Simulation summary

Formula, Symmetry, System, Functional, Bulk modulus [GPa], measured
Sn2PbSi5, Cmm2, -, GFN1-xTB (tight binding), 69, -
ordered Sc0.5Al0.5N, "R-3m, no. 166", using the InAlN2 cell parameters, LDA, 174, -
BaNb2Ta2O11, R-3m, -, PET-OMat-S+D3(BJ) (machine-learned potential), 85, -
Sc5AlN6, P-3m1, -, MACE-MPA-0 (machine-learned potential), 206, -
zinc-blende Si0.5Sn0.5, -, -, r2SCAN, 63, -
Sn2LaTaO6 (tin lanthanum tantalum oxide), "R-3, no. 148", -, MACE-MPA-0+D3(BJ) (machine-learned potential), 79, -
PtSi (platinum monosilicide), "Pm-3m, no. 221", -, PBEsol, 209, -
RhCo3 intermetallic, "Pm-3m, no. 221", -, MACE-MPA-0 (machine-learned potential), 193, -
MgO (magnesia), "P4_2/mnm, no. 136", using the ZnO cell parameters, PBEsol, 116, unstrained MgO (Fm-3m): bulk modulus = 160.3 GPa (isothermal)
Sr5Zr3Si8 (strontium zirconium silicide), "C2, no. 5", -, SevenNet-0 (machine-learned potential), 55, -
ordered Mo0.375W0.625N, "Cm, no. 8", -, PET-OMat-S (machine-learned potential), 332, -
rock-salt ScN, Fm-3m, -, PBEsol, 214, "bulk modulus = 221 GPa (powder, synchrotron XRD in a diamond anvil cell to 53.9 GPa)"
CoCdZn2O4, Pm, -, MACE-MPA-0 (machine-learned potential), 115, -
CdZnSSe, "Pmm2, no. 25", -, Stillinger-Weber (force field), 69, -
CuCoNi intermetallic, "I4mm, no. 107", -, SevenNet-l3i5 (machine-learned potential), 194, -
SnSSe, P2/m, -, vdW-DF-cx, 39, -